NiAs-type NbS (space group #194), P = 5 GPa / r2SCAN / unit-cell parameter a: 3.264 Å / lattice constant c: 6.596 Å / ρ: 6.820 g cm⁻³ / average nearest-neighbor distance: 2.504 Å / minimum first-shell distance around Nb: 2.504 Å / longest Nb bond length in the first coordination shell: 2.504 Å [measured: NbS (NiAs type, P63/mmc) at ambient pressure: a = 3.33, c = 6.39 Å]
SnTe (space group #62), +2.4% equibiaxial strain in (100) / r²SCAN+rVV10 / unit-cell parameter a: 12.14 Å / unit cell dimension b: 4.532 Å / lattice constant c: 4.891 Å / ρ: 6.077 g cm⁻³ / average nearest-neighbor distance: 2.953 Å / minimum first-shell distance around Te: 2.953 Å [measured: unstrained SnTe (cubic, Fm-3m): density = 6.445 g/cm³ (298 K)]
Au<sub>2</sub>Cu (space group #69), I4mm ordered phase / r2SCAN (remark: doubtful: two programs disagree under PBEsol) / unit-cell parameter a: 4.052 Å / unit cell dimension b: 4.056 Å
La<sub>2</sub>Y<sub>3</sub>PdPt (space group #2), +1.5% equibiaxial strain in (001) / r2SCAN / unit-cell parameter a: 6.750 Å / unit cell dimension b: 7.653 Å / lattice constant c: 8.650 Å / ρ: 6.939 g cm⁻³ / average nearest-neighbor distance: 2.940 Å / minimum first-shell distance around Y: 2.861 Å
FeB-type MnB, 90° spiral magnetic order / PBEsol / unit-cell parameter a: 5.522 Å / unit cell dimension b: 2.863 Å / lattice constant c: 4.040 Å / ρ: 6.837 g cm⁻³ / average nearest-neighbor distance: 1.944 Å [measured: MnB (Pnma): a = 5.56, b = 2.977, c = 4.145 Å (diffraction, on the paper's own axes); MnB (orthorhombic, Pnma): density = 6.45 g/cm³ (298 K)]
Pr<sub>2</sub>Zr<sub>2</sub>O<sub>5</sub>S<sub>2</sub> (space group #139), P = 2.5 GPa / PBEsol / unit-cell parameter a: 3.936 Å / lattice constant c: 23.73 Å / ρ: 5.497 g cm⁻³ / average nearest-neighbor distance: 2.254 Å / minimum first-shell distance around S: 2.845 Å / longest S bond length in the first coordination shell: 3.460 Å
Pd4Cu3Sn2 (space group C2/m) / PBEsol / unit-cell parameter a: 8.277 Å / unit cell dimension b: 4.027 Å / lattice constant c: 8.166 Å / ρ: 10.71 g cm⁻³ / average nearest-neighbor distance: 2.639 Å / interaxial angle β in the conventional cell: 103.5 degrees
TiBrI<sub>2</sub> (space group #40) / r²SCAN+D3(BJ) / unit-cell parameter a: 6.507 Å / unit cell dimension b: 7.032 Å / lattice constant c: 12.01 Å / ρ: 4.613 g cm⁻³ / average nearest-neighbor distance: 2.688 Å / minimum first-shell distance around I: 2.782 Å
In<sub>2</sub>Ga<sub>2</sub>AsSb<sub>3</sub> (space group #166) / r2SCAN / unit-cell parameter a: 4.069 Å / lattice constant c: 41.24 Å / ρ: 6.819 g cm⁻³ / average nearest-neighbor distance: 2.832 Å / minimum first-shell distance around In: 2.828 Å / longest In bond length in the first coordination shell: 3.106 Å
RuCuAl<sub>4</sub> (space group #123), +1.5% equibiaxial strain in (001) / r2SCAN / unit-cell parameter a: 4.174 Å / lattice constant c: 5.696 Å / ρ: 4.559 g cm⁻³ / average nearest-neighbor distance: 2.522 Å / minimum first-shell distance around Al: 2.520 Å / longest Al bond length in the first coordination shell: 2.533 Å
high-temperature BaSiO<sub>3</sub>, -3.6% equibiaxial strain in (100) / r2SCAN / unit-cell parameter a: 4.693 Å / unit cell dimension b: 5.415 Å / lattice constant c: 12.03 Å / ρ: 4.638 g cm⁻³ / average nearest-neighbor distance: 1.802 Å / minimum first-shell distance around Si: 1.592 Å [measured: BaSiO3 (P212121): a = 4.58, b = 5.611, c = 12.431 Å (XRD, on the paper's own axes); unstrained BaSiO3 (P212121): density = 4.44 g/cm³]
Ga<sub>5</sub>AlP<sub>4</sub>As<sub>2</sub> (space group #8) / r2SCAN / unit-cell parameter a: 17.02 Å / unit cell dimension b: 3.908 Å / lattice constant c: 7.817 Å / ρ: 4.261 g cm⁻³ / average nearest-neighbor distance: 2.376 Å / interaxial angle β in the conventional cell: 103.2 degrees
CuAg<sub>5</sub>Sn<sub>2</sub> (space group #6) / r2SCAN / unit-cell parameter a: 5.098 Å / unit cell dimension b: 4.746 Å / lattice constant c: 5.980 Å / ρ: 9.643 g cm⁻³ / average nearest-neighbor distance: 2.881 Å / interaxial angle β in the conventional cell: 90.13 degrees
W<sub>3</sub>CrO<sub>12</sub> (space group #8), +1% equibiaxial strain in (001) / r2SCAN / unit-cell parameter a: 10.77 Å / unit cell dimension b: 10.82 Å / lattice constant c: 3.794 Å / ρ: 5.974 g cm⁻³ / average nearest-neighbor distance: 1.755 Å / minimum first-shell distance around W: 1.750 Å
SrMg3PbN4 (space group Cm), -1.5% uniaxial strain along [001] / r2SCAN / unit-cell parameter a: 12.01 Å / unit cell dimension b: 3.511 Å / lattice constant c: 8.466 Å / ρ: 5.388 g cm⁻³ / average nearest-neighbor distance: 2.143 Å / minimum first-shell distance around N: 2.018 Å
PdSn<sub>3</sub> (space group #64) / r2SCAN / unit-cell parameter a: 17.33 Å / unit cell dimension b: 6.509 Å / lattice constant c: 6.533 Å / ρ: 8.340 g cm⁻³ / average nearest-neighbor distance: 2.818 Å / minimum first-shell distance around Pd: 2.805 Å [measured: a = 17.147, b = 6.458, c = 6.488 Å (diffraction, on the paper's own axes)]
pyrochlore Bi<sub>2</sub>Sn<sub>2</sub>O<sub>7</sub> / r2SCAN / unit-cell parameter a: 10.64 Å / ρ: 8.467 g cm⁻³ / average nearest-neighbor distance: 2.133 Å / minimum first-shell distance around Sn: 2.069 Å / longest Sn bond length in the first coordination shell: 2.069 Å
TiNi<sub>4</sub>Au (space group #216), P = 5 GPa / r2SCAN / unit-cell parameter a: 6.597 Å / ρ: 11.10 g cm⁻³ / average nearest-neighbor distance: 2.466 Å / minimum first-shell distance around Ti: 2.735 Å / longest Ti bond length in the first coordination shell: 2.856 Å / relative volume variation: -2.228 %
GaAlSe<sub>2</sub> (space group #187), -1% equibiaxial strain in (0001) / HSE06+D3 / unit-cell parameter a: 3.712 Å / lattice constant c: 16.67 Å / ρ: 4.252 g cm⁻³ / average nearest-neighbor distance: 2.439 Å / minimum first-shell distance around Al: 2.434 Å / longest Al bond length in the first coordination shell: 2.572 Å
Ag<sub>4</sub>InGa (space group #63), -1.5% equibiaxial strain in (100) / r2SCAN / unit-cell parameter a: 8.743 Å / unit cell dimension b: 10.83 Å / lattice constant c: 4.501 Å / ρ: 9.604 g cm⁻³ / average nearest-neighbor distance: 2.762 Å / minimum first-shell distance around Ga: 2.627 Å
RaCr<sub>2</sub>Bi<sub>2</sub> (space group #139), P = 1 GPa / r2SCAN / unit-cell parameter a: 4.844 Å / lattice constant c: 12.60 Å / ρ: 8.403 g cm⁻³ / average nearest-neighbor distance: 3.024 Å / minimum first-shell distance around Ra: 3.822 Å / longest Ra bond length in the first coordination shell: 3.973 Å
MgGeP2 (space group I-42d), at 3 GPa / HSE06 / unit-cell parameter a: 5.696 Å / lattice constant c: 10.42 Å / ρ: 3.122 g cm⁻³ / average nearest-neighbor distance: 2.352 Å / minimum first-shell distance around P: 2.303 Å / longest P bond length in the first coordination shell: 2.502 Å [measured: MgGeP2 (sphalerite, F-43m) at ambient pressure: density = 2.92 g/cm³ (298 K, X-ray)]
MgTi<sub>2</sub>O<sub>4</sub> (space group #63), -1.5% equibiaxial strain in (001) / r2SCAN / unit-cell parameter a: 2.835 Å / unit cell dimension b: 9.438 Å / lattice constant c: 10.02 Å / ρ: 4.558 g cm⁻³ / average nearest-neighbor distance: 2.017 Å / minimum first-shell distance around Mg: 2.044 Å [measured: unstrained MgTi2O4 (spinel, Fd-3m): density = 4.05 g/cm³ (pycnometry)]
MoCo<sub>3</sub>Si<sub>4</sub> (space group #146), +0.5% equibiaxial strain in (0001) / r2SCAN / unit-cell parameter a: 6.408 Å / lattice constant c: 7.982 Å / ρ: 6.759 g cm⁻³ / average nearest-neighbor distance: 2.311 Å / minimum first-shell distance around Co: 2.296 Å / longest Co bond length in the first coordination shell: 2.851 Å